Computed values

According to GGA-PBEsol, MoFeAl (space group I4mm) has a lattice parameter a of 2.839 Å, a c of 9.620 Å, a ρ of 7.660 g/cm^3 and an average distance from each atom to its closest neighbor of 2.490 Å.
According to PBE+D3(BJ), MoReS4 (space group P-6m2) (at 1 GPa) has a lattice parameter a of 3.128 Å, a c of 11.82 Å, a ρ of 6.804 g/cm^3, an average distance from each atom to its closest neighbor of 2.396 Å, a minimum distance from Mo to its nearest neighbors of 2.395 Å and a longest Mo bond length in the first coordination shell of 2.395 Å.
As measured, LaCoAl4 (Pmma) has a = 7.701, b = 4.082, c = 7.023 Å (diffraction, on the paper's own axes) and a density of 4.61 g/cm³ (orthorhombic). At the GGA-PBEsol level, LaCoAl4 (space group Pmma) shows a lattice parameter a of 7.627 Å, a cell parameter along the b axis of 4.028 Å, a c of 6.924 Å, a ρ of 4.774 g/cm^3 and an average distance from each atom to its closest neighbor of 2.535 Å.
According to GGA-PBE, Cd2AsI (space group R3m) (at 2 GPa) has a lattice parameter a of 4.498 Å, a c of 22.31 Å, a ρ of 5.439 g/cm^3, an average distance from each atom to its closest neighbor of 2.676 Å and a mean first-shell distance at the Cd site of 2.585 Å.